DFT results

Task: estimate the vdW-DF-C09 result for D022 Al₃Ta (I4/mmm) (+1% [001] uniaxial strain).
Answer: lowest Γ-point phonon frequency excluding acoustic modes (imaginary reported as negative) 156.7 cm-1

Q: What does HSE give for In₃P₂As (P3m1)?
A: The theoretical smallest direct gap is 0.748 eV.

Task: estimate the r²SCAN result for WV₂N₃ (P6̄2c).
Answer: formation energy from the elements -1.1 eV per atom

Task: estimate the PET-OMat-S+D3(BJ) (machine-learned potential) result for ordered MoS₁.₅Se₀.₅ (P2₁/m) (biaxial ε_∥ = -2.4%, (001) plane).
Answer: total energy per atom referenced to zero strain 16.33 meV per atom and half-trace of the in-plane stress tensor (compression negative) -6.241 GPa

Q: What does GGA-PBE give for Sn₃HfO₈ (C2/m) (biaxial ε_∥ = +2.4%, (001) plane)?
A: The electron effective mass is 0.26 m₀.

Q: What does r²SCAN+rVV10 give for Nb₂ZnSr₃O₉ (P3̄m1)?
A: The theoretical smallest direct gap is 3.548 eV.

Task: estimate the DFT-LDA result for InGaS2Te (Imm2) (remark: doubtful: it includes the strain energy of another functional's geometry).
Answer: formation energy from the elements -0.6 eV per atom

Task: estimate the PET-OMat-S (machine-learned potential) result for 4H-Ge (P63/mmc) (+2.25% shear strain between [1-100] and [0001]).
Answer: total energy per atom referenced to zero strain 1.313 meV per atom and shear component of the stress tensor 0.791 GPa

Task: estimate the PET-OMat-S (machine-learned potential) result for a sheet of MoSSe.
Answer: mean in-plane stiffness (2D Young's modulus) 102.6 N/m

Task: estimate the AM05 result for Hf3Co3GeSi2 (P-6) (on the lattice of Ti3Co3GeSi2).
Answer: mean density of states in a window of roughly ±0.2 eV centred on E_F 0.600 states/eV per atom

Task: estimate the PW91 result for Pt3Zn2Al (P4/mmm) (remark: doubtful: it includes the strain energy of another functional's geometry).
Answer: formation energy from the elements -0.7 eV per atom

Q: What does r²SCAN give for HgSr₂B₂O₆ (R3̄m) (fixed Ba₂HgB₂O₆ cell) (remark: doubtful)?
A: The theoretical smallest direct gap is 1.659 eV.

Q: What does MACE-MPA-0 (machine-learned potential) give for Ru₇Nb₂Ta₅ (P4/mmm) (ε_biax = +4.5% in the (001) plane, all other strains zero)?
A: The total energy per atom referenced to zero strain is 80.77 meV per atom and the half-trace of the in-plane stress tensor (compression negative) is 15.84 GPa.

Task: estimate the GGA-PBE result for MnCdO₂ (R3̄m) (biaxial ε_∥ = +0.75%, (0001) plane) (remark: not the ground state).
Answer: net spin moment 1.2 Bohr magnetons per atom

Q: What does GGA-PBEsol give for NbGaO₄ (C2/m) (biaxial ε_∥ = +0.75%, (010) plane)?
A: The total energy per atom referenced to zero strain is 1.148 meV per atom and the half-trace of the in-plane stress tensor (compression negative) is 2.232 GPa.

Task: estimate the GGA-PBE result for WC-type NbN (P6̄m2).
Answer: mean density of states in a window of roughly ±0.2 eV centred on E_F 0.114 states/eV per atom, arithmetic mean of the Voigt and Reuss shear moduli 214.1 GPa, aggregate Young's modulus Y (VRH) 523.3 GPa, total energy with respect to the I41md structure -29.00 meV per atom, ν_VRH 0.222 and v_L (polycrystal) 8.592 km/s
As measured, NbN (hexagonal epsilon-NbN, P63/mmc) has a shear modulus of 200.5 GPa (ceramic, 300 K, ultrasonic interferometry), a Poisson's ratio of 0.272 (ceramic, 300 K, ultrasonic interferometry) and a longitudinal speed of sound of 8.77 km/s (ceramic, 300 K, ultrasonic interferometry). As measured, NbN (hexagonal) has a Young's modulus of 480 GPa.

Q: What does GGA-PBEsol give for ordered InCl₀.₅Br₀.₅ (Amm2)?
A: The formation energy from the elements is -0.8 eV per atom.

Task: estimate the r²SCAN result for AgTe₃ (Im3̄m) (remark: doubtful).
Answer: mean density of states in a window of roughly ±0.2 eV centred on E_F 0.392 states/eV per atom and Fermi-surface average of v_F 8.483 10⁵ m/s

Q: What does GGA-PBE give for InNi₂Sb (Pmma) (+2% [001] uniaxial strain)?
A: The lattice parameter a is 5.083 Å, the cell length b is 3.973 Å, the unit cell dimension c is 7.025 Å, the D_calc is 8.287 g cm⁻³, the mean distance to the closest neighbouring atom is 2.586 Å and the smallest first-neighbour distance of nickel is 2.542 Å.

Q: What does GGA-PBEsol give for PX-phase TiPbO₃ (biaxial ε_∥ = -1%, (110) plane)?
A: The hole conductivity effective mass (directional harmonic mean) is 1.188 m₀, the total energy per atom referenced to zero strain is 1.970 meV per atom and the half-trace of the in-plane stress tensor (compression negative) is -1.941 GPa.

Q: What does Tersoff (force field) give for SiC (P3m1)?
A: The volume is 10 Å^3/atom.
Measurements on SiC (R3m) find a volume of 10.35 Å³/atom (diffraction).

Task: estimate the GGA-PBEsol result for AlAuMn₂ (Pmmm).
Answer: theoretical energy gap 0.0 eV

Q: What does r²SCAN give for an isolated sheet of ordered Hf₀.₅Ti₀.₅SSe (-1.6% equibiaxial in-plane strain)?
A: The mean distance to the closest neighbouring atom is 2.492 Å, the thickness between the outermost atoms is 3.154 Å, the smallest first-neighbour distance of titanium is 2.436 Å and the longest Ti bond length in the first coordination shell is 2.562 Å.

Task: estimate the PBEsol0 result for SrTe₂ (Pa3̄).
Answer: theoretical smallest direct gap 3.199 eV